First-principles data

| Compound | Space group | Case | Theory | Remark | Result | expt. |
|---|---|---|---|---|---|---|
| orthorhombic ordered Hf₀.₅Ti₀.₅Si₂ | F222 | - | GGA-PBE | - | density of states within about 0.4 eV of the Fermi level 0.350 states/eV per atom | - |
| orthorhombic GeSiTi | Fdd2 | (110) facet, slab thickness = 6.4 Å | LDA | - | work function 4.48 eV | - |
| rhombohedral BeCTeTi | R3m | neutral C monovacancy (V_C), 28-atom supercell | RPBE | - | density of states within about 0.4 eV of the Fermi level 0.474 states/eV per atom | - |
| rhombohedral ordered Si₀.₃Ge₀.₇ | R3m | neutral Si self-interstitial (Siᵢ), 40-atom supercell | revTPSS | doubtful | net spin moment of the cell 0.218 μB; largest spin moment on one atom 0.037 μB | - |
| Ti2SiGe | Pmmm | - | LDA | - | density of states within about 0.4 eV of the Fermi level 0.677 states/eV per atom | - |
| Au2Na | Fd-3m | neutral Au vacancy, 24-atom cell, Na-rich | r²SCAN | - | formation energy 0.42 eV | - |
| monoclinic As₁₂Fe₂Ir₂La | C2/m | - | GGA-PBEsol | - | volume 17.8 Å³ per atom | - |
| Ge4SSe3 | Pm | - | LDA | - | theoretical widest gap near the Fermi level 0.701 eV; theoretical gap between filled and empty levels 0.701 eV | GeS0.25Se0.75 (alloy, Pnma): band gap = 1.27 eV (nanostructure, diffuse reflectance) |
| rhombohedral ordered LiTa₀.₅Nb₀.₅O₃ | R3 | - | GGA-PBE | - | static dielectric constant 41.0 | - |
| InBSb2 | P3m1 | (11-20) surface, 8.1 Å film | LDA | - | ionization energy 4.50 eV | - |
| STeW | - | Sb replacing Te (Sb_Te) in a sheet, Sb doping level: 14.3% | PBE+D3(BJ) | doubtful | work function 5.54 eV | - |
| AlVC2 | P63mc | - | GGA-PBEsol | - | elastic constant C13 115.4 GPa; elastic constant C33 178.2 GPa; elastic constant C44 65.84 GPa | - |
| monoclinic Ni₂PtSiTi₂ | P2₁/m | - | GGA-PBE | - | formation energy -0.68 eV per atom | - |
| hexagonal Mn₃Sn | P6₃/mmc | Pb replacing Sn (Pb_Sn), Pb doping level: 16.7% | GGA-PBEsol | - | density of states within about 0.4 eV of the Fermi level 1.102 states/eV per atom; spin polarisation near the Fermi level 29.14 %; net spin moment of the cell 29.83 μB; largest spin moment on one atom 1.691 μB | - |
| triclinic BO₃PS | P1 | - | MACE-MPA-0 (machine-learned potential) | - | transverse speed of sound in a polycrystal 4.465 km/s; elastic Debye temperature 614.3 K | - |
| monoclinic ordered KNaSi₀.₂₅Ge₀.₇₅As₂ | C2 | - | GGA-PBE | - | formation energy -0.34 eV per atom | - |
| cubic ordered Cs₀.₂₅Rb₀.₇₅ | Fm3̄m | (110) facet, slab thickness = 4.0 Å | revPBE | - | work function 1.92 eV | - |
| cubic Na | Pm3̄n | (001) facet, slab thickness = 14.1 Å | r²SCAN | doubtful: it includes the strain energy of another functional's geometry | surface energy 0.24 J/m² | Na (Im-3m): mean surface energy = 0.28 J/m² |
| rhombohedral ordered Hf₀.₅Ti₀.₅H₂ | R3̄m | Fe replacing Ti (Fe_Ti), sublattice concentration 1/4 | GGA-PBE | - | density of states within about 0.4 eV of the Fermi level 0.413 states/eV per atom | - |
| ClScTe | - | Si replacing Sc (Si_Sc) in a sheet, 25% Si-doped, at an in-plane biaxial strain of +1% | GGA-PBEsol | doubtful: the moment doesn't fit the electron count, so bands are partly filled on this k-mesh | net spin moment of the cell 0.875 μB; largest spin moment on one atom 0.194 μB | - |
| rhombohedral InO₃Sc | R3̄ | (0001) facet, slab thickness = 14.3 Å | GGA-PBEsol | - | theoretical smallest direct gap 2.943 eV | - |
| NaTl-type CdLi | Fd3̄m | (111) facet, slab thickness = 3.9 Å | GGA-PBE | doubtful: the k-mesh, or the interpolation on it, may be too coarse | work function 3.05 eV | - |
| rhombohedral Li₂MoO₆Zr | R3̄ | - | vdW-DF2 | doubtful: it includes the strain energy of another functional's geometry | formation energy -2.73 eV per atom | - |
| FTl-I | P4/nmm | - | LDA | doubtful | hole mass (harmonic mean over directions) 0.903 m_e | - |
| orthorhombic O₄RuW | Cmmm | (010) facet, slab thickness = 6.8 Å | GGA-PBEsol | - | mean distance to the nearest neighbour 1.939 Å; distance between the film's outermost nuclei 6.247 Å; shortest distance between two atoms 1.930 Å | - |
| orthorhombic ordered Al₀.₇₅Ga₀.₂₅P₀.₅As₀.₅ | Fmm2 | - | GGA-PBE | - | mean distance from Ga to its 4 nearest neighbours 2.441 Å | - |
| cubic ordered LaMg₀.₇₅Zn₀.₂₅ | Im3̄m | - | r²SCAN | - | lattice constant a 7.835 Å | - |
| rhombohedral Cd₂FN | R3̄m | (112̄0) facet, slab thickness = 5.2 Å | RPBE | - | work function 4.06 eV | - |
| rhombohedral CoNi₃O₆ | R3 | - | GGA-PBEsol | doubtful: it includes the strain energy of another functional's geometry | energy of mixing from Ni2O3 and Co2O3 in the R-3c structure 2.289 meV/atom | - |
| diamond cubic Si | Fd-3m | neutral Li interstitial, 54-atom cell, from the pure elements | GGA-PBEsol | - | formation energy 0.10 eV | - |
| AlInB6N4P4 | Pm | - | r²SCAN+D3(BJ) | doubtful: the cell and its end members may not have kept one structure | energy of mixing from InB3N2P2 and AlB3N2P2 in the P21/m structure 15.78 meV/atom | - |
| orthorhombic B₄Cr | Immm | (110) facet, slab thickness = 7.2 Å | GGA-PBE | doubtful | density of states within about 0.2 eV of the Fermi level 0.383 states/eV per atom | - |